PdAg5 (Cmmm), +0.8% biaxial strain in the (100) plane / HSE06 / volume 17 Å³/atom
cubic Rb2NaAsCl6 (Fm-3m) / HSE06 / theoretical smallest direct gap 4.155 eV / median energy of the optical transitions 9.370 eV
La2AgAl7 (P-4m2) / HSE06 (remark: doubtful: it includes the strain energy of another functional's geometry) / formation energy -0.5 eV/atom
beryllium cadmium mercury selenide Be$_{2}$CdHgSe$_{4}$ (I-4) / PBEsol / elastic constant C13 50.82 GPa / elastic constant C33 80.42 GPa / elastic constant C44 37.30 GPa / Poisson's ratio (Hill average) 0.304 / longitudinal speed of sound in a polycrystal 4.076 km/s / transverse speed of sound in a polycrystal 2.162 km/s
intermetallic VPtGa (F-43m) / vdW-DF3-opt1 / volume 17 Å³/atom
PbHg2MgTe4 (I-4) / MACE-MPA-0 (machine-learned potential) / formation energy -0.3 eV/atom
intermetallic Ti$_{2}$Pd (P4/nmm) / r²SCAN+D3(BJ)-ATM+SOC / volume 16 Å³/atom [lab value: Ti2Pd (I4/mmm): volume = 16.00 Å³/atom (diffraction)]
TaMoAsP (Imm2) / rSCAN / formation energy -0.7 eV/atom
Gd3GaO (P-4m2) / r2SCAN / density of states within about 0.4 eV of the Fermi level 0.540 states/eV per atom / shear modulus (Hill average) 46.64 GPa / Young's modulus (Hill average) 118.3 GPa / elastic constant C11 160.6 GPa / elastic constant C12 43.69 GPa / elastic constant C13 49.92 GPa
cesium rubidium phosphide CsRb$_{2}$P (Fm-3m) / MS2 / volume 37 Å³/atom
niobium / PBEsol / density of states within about 0.2 eV of the Fermi level 1.520 states/eV per atom / mean Fermi velocity 5.638 10⁵ m/s
sodium gallium bromide NaGaBr$_{3}$ (C2/m) / PBEsol / volume 34 Å³/atom